Calculated properties

| Compound | Symmetry | System | Theory | Remark | Theoretical smallest direct gap [eV] | experiment |
|---|---|---|---|---|---|---|
| CdHfO3 | R-3 | - | SCAN+rVV10 | - | 3.658 | - |
| AuC2N3 | Cmcm, #63 | - | GW (G₀W₀@PBE) | - | 4.093 | - |
| orthorhombic LaScO3 | - | uniaxial strain ∥ [010]: +1.2% | r²SCAN+D3(BJ)-ATM | - | 4.506 | unstrained LaScO3 (Pnma): band gap = 6.0 eV (onset of optical conductivity) |
| ScAuO2 | R-3m, #166 | +1% isotropic strain within the (0001) plane | mBJ | - | 2.650 | - |
| CsNaMg2Bi2 | P4mm, #99 | - | LDA | doubtful: the gap is so narrow that the bands may be crossed or inverted | 0.187 | - |
| 2H-SnS2 | P-3m1 | -4.5% biaxial strain in the (0001) plane, other dimensions held | DD-r²SCANH | - | 3.019 | unstrained SnS2 (P-3m1): smallest direct gap = 2.88 eV (optical measurement) |
| BeTe | F-43m | -0.5% uniaxial strain along [001] | HSE06 | - | 4.465 | unstrained BeTe (F-43m): smallest direct gap = 4.2 eV |
| KMgCuS2 | P2/c, #13 | shear strain of +3% between the [001] and [010] directions | DD-RSH-CAM | - | 4.925 | - |